Simulation summary

Y2Ge2Te5 in No. 164
functional: rVV10
elastic modulus C13: 19.78 GPa
elastic modulus C33: 51.97 GPa
elastic modulus C44: 15.88 GPa

Ba3GeS4 in No. 221
functional: RPBE
cell volume per atom: 32.1 Å^3/atom

Sb2AsPO10 in C2, -0.75% uniaxial strain along [001]
functional: DFT (PBE)
unit-cell edge length a: 6.857 Å
b-axis lattice constant: 8.483 Å
lattice constant c: 7.135 Å
calculated density: 4.510 g cm⁻³
average nearest-neighbor distance: 1.721 Å
shortest As–neighbor distance in the first coordination shell: 1.707 Å

MnTe in No. 194, (0001)-plane biaxial strain: +2%
functional: DFT (PBEsol)
cell volume per atom: 21.6 Å^3/atom
observed: unstrained MnTe (Fm-3m): volume 26.73 Å³/atom (diffraction)